Calculated properties

Compound	Space group	System	Functional	Remark	Electron affinity [eV]	observed
MgCu2O3	Pmmn	(100) surface, 8.1 Å film	PBEsol	-	4.5	-
(10$\bar{1}$0) Fe2P-type BaCl$_2$ surface	-	20.8 Å film	TPSS	-	2.1	-
(001) α-cristobalite GeO$_2$ surface	P4$_1$2$_1$2	5.5 Å film	HSE06@PBE	-	5.7	-
In2TeSe	R3m	sheet, 1 layer	rev-vdW-DF2	doubtful	4.4	-
(010) Si$_2$GeN$_4$ surface	P2$_1$/m	7.4 Å film	PBEsol	-	4.8	-
alpha-quartz SiO2	P3221	(0001) surface, 16.3 Å film	HSE06@PBE	-	4.0	SiO2 (phase not stated): electron affinity 0.9 eV
InTe	P$\bar{6}$m2	two-dimensional crystal, 2 layers	PBE+D3(BJ)	-	4.1	-
(11$\bar{2}$0) CdGa$_4$As$_4$S surface	R3m	6.0 Å film	LDA	-	4.7	-
(11$\bar{2}$0) GeC$_5$ surface	P3m1	5.5 Å film	r²SCAN	-	5.0	-
β-GaTe	-	two-dimensional crystal, 2 layers	r²SCAN+D3(BJ)	-	3.9	-
α-GeSe	Pnma	sheet, 2 layers	SCAN	-	3.6	GeSe (Pnma): electron affinity 4.27 eV (ionisation energy less the band gap)
(11$\bar{2}$0) NaCrSe$_2$ surface	R$\bar{3}$m	7.3 Å film	PBE	-	4.0	-
Ba$_3$GaN$_3$	-	(0001)-oriented slab, about 8 Å thick (on the ordered crystal's own axes)	HSE06	-	2.0	-
BiSbTe$_3$	C2/m	two-dimensional crystal, 1 layer	LDA	-	4.3	-
(11$\bar{2}$0) Cd$_2$PI surface	P3m1	8.7 Å film	PBEsol	-	3.9	-
Pb$_8$Se$_5$S$_3$	-	two-dimensional crystal	optB88-vdW	-	3.1	-
ScGaN2	R-3m	(10-10) surface, 5.4 Å film	PBEsol	doubtful: the cells may differ in a second way, such as a distortion that only some of them made, so their differences needn't come from the stated change	2.8	-
AlBN2	-	(11-20) film, about 7 Å thick (on the ordered crystal's own axes)	r²SCAN	-	2.2	-
AlGa3Te2Se2	-	sheet	r²SCAN	doubtful	3.5	-
LiScO2	P41212	(001) surface, 4.9 Å film	HSE06	-	1.4	-
(001) MgO surface	Fm$\bar{3}$m	8.4 Å film	PBEsol	-	1.6	MgO (Fm-3m): electron affinity 0.85 eV
(010) Li$_2$TaNbN$_4$ surface	C2/m	7.6 Å film	WC	-	3.6	-
(10$\bar{1}$1) corundum-type In$_2$O$_3$ surface	-	4.6 Å film	PBE	-	4.8	In2O3 (Ia-3): electron affinity 4.5 eV
AgCu$_3$O$_2$	-	(0001)-oriented slab, about 12 Å thick (on the ordered crystal's own axes), with Se for the outermost O	PBE	-	4.0	-
(110) MgZnO$_2$ surface	P4/mmm	4.2 Å film	PBEsol	-	3.4	-
(110) CsTlClI surface	P4mm	6.8 Å film	PBEsol	-	1.6	-
(10$\bar{1}$0) Al$_6$SbAs$_5$ surface	P31m	6.1 Å film	PBE	-	4.3	-
Au$_2$WS$_4$	P$\bar{4}$2m	two-dimensional crystal, 1 layer	PBE	-	3.7	-
1T-SnSSe	-	two-dimensional crystal, 4 layers	PBE+D3(BJ)	doubtful	5.9	-
(100) Ga$_5$As$_3$Sb$_2$ surface	C2	9.4 Å film	PBE	-	3.7	-
rock-salt LiCl	Fm-3m	(110) surface, 3.6 Å film	PBE+D3(BJ)	-	1.8	-
cubic Na3SbSe4	I-43m	(001) surface, 14.8 Å film	PBE	-	4.5	-